formula  space group  case  experiment  functional  remark  result
Ba3In2O6 (barium indium oxide)  #139  under biaxial strain of -2.4% in the (001) plane  unstrained Ba3In2O6 (I4/mmm): volume = 17.29 Å³/atom (diffraction)  PET-OMat-S (machine-learned potential)  -  volume 17.5 Å³/atom
Li3NbS3Se  #160  -  -  PBEsol  -  formation energy -1.09 eV/atom
Ti3Rh4Ni intermetallic  #123  -  -  WC  doubtful: the average over energy may be far from the value at the Fermi level itself, and can even change the other way  density of states within about 0.2 eV of the Fermi level 0.564 states/eV per atom
BC8 Ge  -  -  Ge (Fd-3m): volume = 22.64 Å³/atom (298 K, diffraction)  PET-MAD-S 1.6 (machine-learned potential)  -  volume 21.2 Å³/atom
YScCu2O4 (yttrium scandium copper oxide)  #164  under biaxial strain of -3.6% in the (0001) plane  -  mBJ  -  mean electron effective mass 1.19 m_e
Mn2NbVO8  P2/m  -  -  PBEsol  -  mean distance from the Mn site to its 6 nearest neighbours 1.911 Å
Sn5Ge10Pb  P3m1  +2% biaxial strain in the (0001) plane  -  HSE06  -  calculated band gap 0.00 eV
gamma-H2Mg  -  uniaxially strained by +0.8% along [010]  -  vdW-DF-cx  -  mean electron effective mass 0.51 m_e